| crystal | space group | case | theory | remark | result | measured |
|---|---|---|---|---|---|---|
| Mg16IrAs7N24 | Pm, monoclinic | - | r2SCANh | - | computed fundamental gap including spin–orbit effects 1.90 eV; volumetric mass density 4.16 g/cm^3; energy relative to the most stable decomposition products 53 meV atom⁻¹ | - |
| wolframite-type scandium tantalate | P2/c, monoclinic | - | hybrid DFT (HSE06) | - | computed energy band gap 5.8 eV | - |
| Hf3Co4Si4 | Immm, orthorhombic | - | DFT (r2SCAN) | - | shear modulus G 123 GPa; E 304 GPa | - |
| LuYO3 | R-3, rhombohedral | - | hybrid DFT (HSE06) | - | electron complexity factor (HSE06) 1; effective mass m* of electrons along the axis of smallest mass from the HSE06 hybrid functional 0.41 m_0; me* (HSE06, heaviest direction) 0.49 m_0; HSE06 minimum direct CB1–CB2 splitting near the CBM 1.54 eV; assured Fermi surface complexity factor for electrons from HSE06 1; assured m*_DOS,e (HSE06) 0.45 m_0 | - |
| BaSr2Al2N4(001) | Pnna, orthorhombic | - | DFT (r2SCAN) | - | E_vac − E_VBM 2.0 eV | - |
| Ag16Al15ReSe24S8 | P1 | - | r2SCANh | - | volumetric mass density 4.90 g/cm^3 | - |
| BaGa | Cmcm, orthorhombic | - | r2SCAN+rVV10 | - | computed energy band gap 0.0 eV | - |
| KBaScWO6(001) | P4/nmm, tetragonal | - | DFT (r2SCAN) | - | E_vac − E_VBM 4.4 eV | - |
| Lu3AsS3 | Pm-3m, cubic | - | r2SCAN+rVV10 | - | magnetic moment per atom 0.0 μB/atom | - |
| BiMgO3 | R3, rhombohedral | - | hybrid DFT (HSE06) | - | computed energy band gap 2.0 eV | - |
| Ca2AlAsO6 | P21/c, monoclinic | - | DFT (r2SCAN) | - | volumetric mass density 4.59 g/cm^3; energy relative to the most stable decomposition products 71 meV atom⁻¹; cohesive energy (E_coh) 5.46 eV per atom | - |
| TlUVO6 | P21/c, monoclinic | - | DFT (r2SCAN) | - | shear modulus G 18 GPa; E 48 GPa | - |
| Mn2Fe3Sb4 | C2/m | - | DFT (r2SCAN) | - | ΔHf 0.0 eV per atom | - |
| antiperovskite La3InN | Pm-3m | (110) surface | DFT (r2SCAN) | - | vacuum work function 2.2 eV | - |
| ErRh3Si2 | Imma | (121) surface | DFT (r2SCAN) | - | vacuum work function 4.4 eV | - |
| ScTa2WC4(100) | P4/mmm, tetragonal | - | DFT (r2SCAN) | - | γ_surf 1.5 J m⁻² | - |
| Nb2VAl(211) | Fm-3m, cubic | - | r2SCAN+rVV10 | - | vacuum work function 3.8 eV | - |
| La4ThO5Te3 | P4/nmm, tetragonal | - | DFT (r2SCAN) | - | computed min. direct gap 1.12 eV | - |
| Rb2Na3Lu5O10 | R-3m, rhombohedral | - | DFT (r2SCAN) | - | magnetic moment per atom 0.0 μB/atom | - |
| MgSO4 | Cmcm | - | r2SCAN0 | - | ΔHf -2.2 eV per atom | formation enthalpy -1284.9 kJ/mol, or -2.2195 eV/atom (298 K) |
| Ga8Al7PbAs16(100) | Fmm2, orthorhombic | - | DFT (r2SCAN) | may be polar | γ_surf 0.7 J m⁻² | - |
| monoclinic Sr2CdWO6 | - | - | a hybrid's calculation of manganese's light (HSE06 ΔSCF on r2SCAN+U's structure, scaled to measurement) | - | Mn²⁺ photoluminescence (PL) energy 1.9 eV | - |
| CuMg3AlTe5 | P3m1, trigonal | NM calculation | r2SCAN+rVV10 | - | volumetric mass density 4.95 g/cm^3; cohesive energy (E_coh) 3.30 eV per atom | - |
| Ti4Nb2Re4Hg3 | I4/mmm, tetragonal | - | DFT (r2SCAN) | - | magnetic moment per atom 0.0 μB/atom | - |
| NbTeSeI2 | P1, triclinic | H in an interstitial position (H_i) | the study of a defect (r2SCAN+rVV10, against HSE06's band edges) | - | defect formation energy for a midgap Fermi level, minimized over the allowed atomic chemical potentials 1.42 eV | - |
| Li5Ga2C12 | P-3m1, trigonal | - | r2SCAN+rVV10 | - | ΔHf -0.1 eV per atom | - |
| Ba3Ti2O7 | I4/mmm, tetragonal | - | r2SCAN+U | - | V/N 14 Å3/atom | - |
| YbCN2(02-21) | R-3m, rhombohedral | - | DFT (r2SCAN) | - | γ_surf 0.9 J m⁻² | - |
| Fe3(AsO3)(AsO4)2 | P1, triclinic | - | r2SCAN+U | - | magnetic moment per atom 0.0 μB/atom | - |
| BaPdSe | Cmcm | - | hybrid DFT (HSE06) | - | computed min. direct gap 0.89 eV; computed fundamental gap including spin–orbit effects 0.87 eV | - |
| Sn2Nb2O7 | C2 | - | DFT (r2SCAN) | - | V/N 14 Å3/atom | - |
| CsRbHf4Zr4N10 | P2/m, monoclinic | - | r2SCAN+rVV10 | - | computed energy band gap 0.0 eV | - |